First-principles data

DFT (PBE) predicts that ScWC2 in R-3m has a volumetric mass density of 9.40 g cm⁻³, a formation energy with respect to competing phases of -72 meV per atom, an energy of cohesion of 7.45 eV atom⁻¹ and a Fermi-level density of states of 0.42 per eV per atom. As measured, Al2Si4O11 (P-1) has a volume of 13.02 Å³/atom (diffraction). DFT (PBE) gives Al2Si4O11 in C2/m a volume of 15 Å^3/atom. r2SCAN+rVV10 gives BaNiF4 in Cmc2_1, no. 36 a net spin moment of 0.0 μB/atom. DFT (r2SCAN) gives M-type LuTaO4 in C2/c, no. 15 a bulk modulus K of 174 GPa. DFT (r2SCAN) predicts that Lu2Ag2In in P4/mbm, no. 127 has a volumetric mass density of 10.06 g cm⁻³, a formation energy with respect to competing phases of 15 meV per atom, an energy of cohesion of 3.74 eV atom⁻¹ and a Fermi-level density of states of 0.62 per eV per atom. r2SCAN+U+rVV10 predicts that CoI2 in Pna2_1, no. 33 has a theoretical Eg of 2.3 eV. DFT (r2SCAN) gives MnPtF6 in R-3, no. 148 a max. atomic moment of 4.07 μ_B, a volume magnetization μ0M of 0.00 T and an energy by which FM order is favored over the best competing order of -13 meV per magnetic atom. DFT (PBE) gives NbMnSi in P-62m, no. 189 a volumetric mass density of 6.97 g cm⁻³, a formation energy with respect to competing phases of 16 meV per atom, an energy of cohesion of 5.73 eV atom⁻¹ and a Fermi-level density of states of 0.58 per eV per atom.